DFT results

- β-dichromium nitride, pressure: 4 GPa: r²SCAN cell volume per atom 9 A^3/atom [measured: Cr2N (P-31m) at ambient pressure: volume = 9.97 Å³/atom (diffraction)]
- Lu2Fe2O3Se2 (space group I4/mmm), in the unit cell of Pr2Fe2O3Se2: HSE06 (remark: doubtful) theoretical band-gap energy 1.3 eV
- ScSb3Se4Te2 (space group Cm), -3% [010] uniaxial strain, lateral dimensions fixed: HSE06+D3 theoretical Eg^dir 1.179 eV
- 1T-tin(IV) selenide: HSE06+D3(BJ) theoretical Eg^dir 1.880 eV [measured: smallest direct gap = 1.62 eV (optical measurement)]
- Ag3Cu2NiIn2 intermetallic (space group R3m), pressure: 20 GPa: r²SCAN near-Fermi-level density of states (DOS, window half-width ≈ 0.2 eV) 0.262 states/eV per atom
- Pd9Ni2Se (palladium nickel selenide) (space group P4/mmm), in the unit cell of Pd9Ni2Te: HSE06 maximum atom-resolved spin moment 1.454 μB
- La2ZrSn2 intermetallic (space group Immm): HSE06 theoretical band-gap energy 0.0 eV
- cubic GeTe (space group Fm-3m): WC cell volume per atom 26 A^3/atom [measured: volume = 27.27 Å³/atom (diffraction)]